Computed values

Within mBJ, Al3 As3 In1 P1 (Amm2) is found to have a calculated band gap of 1.74 eV.
Within DFT (r2SCAN), In4Al3P4As3 (R3m) (on the lattice of In4Al3P4Sb3) is found to have a mean distance to the nearest neighbour of 2.545 Å and a mean distance from the As site to its 4 nearest neighbours of 2.627 Å.
Within GFN1-xTB (tight binding), Ag7Cu (P4/mmm) is found to have a lowest optical phonon at the zone centre (negative if imaginary) of 37.89 cm⁻¹.
Within DFT (r2SCAN), Be3 Mg2 S4 Se1 (Imm2) is found to have an electron effective mass of 0.43 m_e.
Al1 O1 (Imm2) (ε<sub>biax</sub> = -2% in the (010) plane) was studied in PBE0, where its calculated smallest direct gap equals 3.866 eV.
Co2 Mg1 Ta1 (Fm-3m) (fixed MgZrCo<sub>2</sub> cell) was studied in PET-OMat-S (machine-learned potential), where its longitudinal speed of sound in a polycrystal equals 4.707 km/s, its transverse speed of sound in a polycrystal equals 2.686 km/s and its elastic Debye temperature equals 363.2 K.
Within PET-OMat-S (machine-learned potential), Ag5 Al3 (C2/m) is found to have a volume of 16.9 Å³/atom.
Within DFT (PBEsol), SnGe4Si7 (Cm) (-2% biaxial strain in the (010) plane) is found to have an energy relative to the unstrained cell of 10.07 meV/atom and a mean in-plane stress, positive in tension of -3.675 GPa.
Within PET-OMat-S (machine-learned potential), Al2 Co1 Cu1 (I4/mmm) is found to have a bulk modulus of 144 GPa.
Cl1 O1 Yb1 (R-3m) (uniaxial strain ∥ [11-20]: -3%) was studied in MS1 (remark: 4f levels left out), where its hole mass (harmonic mean over directions) equals 2.000 m_e.
Within DFT (r2SCAN), Hf3 Sn1 (Pm-3n) is found to have a density of 12.62 g/cm³, a mean distance to the nearest neighbour of 2.863 Å, a lattice constant a of 5.562 Å and a mean distance from the Hf site to its 14 nearest neighbours of 3.232 Å.
Within PBEsol+DMFT, MnCu2Zn (P4/mmm) is found to have a largest lasting moment of a d shell in the paramagnet of 3.260 μB and a largest instantaneous moment of a d shell of 3.458 μB.
Al4 C4 Fe1 Mn1 Mo6 (Cm) was studied in HISS, where its magnetic moment equals 0.28 μB/atom.
Within mBEEF, O9 Sr3 Ta2 Ti1 (P-3m1) is found to have a formation energy of -3.22 eV/atom.
Within r²SCAN+rVV10, PbFe4As10O22 (P-1) (-1% biaxial strain in the (001) plane) (remark: not the ground state) is found to have a lattice constant a of 9.707 Å, a lattice constant b of 10.25 Å, a lattice constant c of 11.96 Å, a density of 4.742 g/cm³, a mean distance to the nearest neighbour of 1.818 Å and a shortest distance from Pb to its first shell of neighbours of 2.531 Å. When PbFe4As10O22 (P-1) is measured, a = 10.41, b = 11.95, c = 9.86 Å (X-ray diffraction, on the paper's own axes). When unstrained PbFe4As10O22 (ludlockite, P-1) is measured, the density is 4.4 g/cm³ (measured specific gravity).
Within DFT (r2SCAN), Ru2RhAl4 (R-3m) is found to have a density of states within about 0.2 eV of the Fermi level of 0.386 states/eV per atom, a shear modulus (Hill average) of 68.99 GPa, a Young's modulus (Hill average) of 182.7 GPa, an elastic constant C11 of 292.4 GPa, an elastic constant C12 of 124.3 GPa and an elastic constant C13 of 107.4 GPa.
As1 Cu1 Li1 Rb1 (P2<sub>1</sub>/m) (ε<sub>biax</sub> = +3% in the (001) plane) was studied in SevenNet-l3i5 (machine-learned potential), where its energy relative to the unstrained cell equals 5.407 meV/atom and its mean in-plane stress, positive in tension equals 1.088 GPa.
Cs2SrTe2 (Ibam) was studied in hybrid DFT (HSE06), where its density equals 3.693 g/cm³, its mean distance to the nearest neighbour equals 3.452 Å, its lattice constant a equals 8.932 Å, its lattice constant b equals 15.14 Å, its lattice constant c equals 8.095 Å and its mean distance from the Sr site to its 4 nearest neighbours equals 3.210 Å.
Hf1 O4 Si1 (I4<sub>1</sub>/amd) (uniaxial strain ∥ [001]: -0.5%) was studied in hybrid DFT (HSE06), where its electron effective mass equals 2.99 m_e.
Within DFT (r2SCAN), Fe3 In1 (P6<sub>3</sub>/mmc) (++− spin pattern) is found to have a density of states within about 0.2 eV of the Fermi level of 0.804 states/eV per atom, a spin polarisation near the Fermi level of 6.06 % and a largest spin moment on one atom of 2.771 μB.
ordered Ta<sub>0.5</sub>Nb<sub>0.5</sub>Co<sub>2</sub> (P6<sub>3</sub>mc) was studied in DFT (r2SCAN), where its volume equals 13.0 Å³/atom.
Within PBEsol+D3(BJ), C<sub>4</sub>H<sub>12</sub>CuN<sub>2</sub>O<sub>4</sub> (P2<sub>1</sub>/c) (under 0.5 GPa) is found to have a magnetic moment of 0.04 μB/atom.
Within hybrid DFT (HSE06), In1 Pd3 Y2 (P4/mmm) is found to have a calculated band gap of 0.00 eV.
Ag2 Bi1 Cl6 K1 (R-3) was studied in hybrid DFT (HSE06), where its calculated smallest direct gap equals 4.386 eV.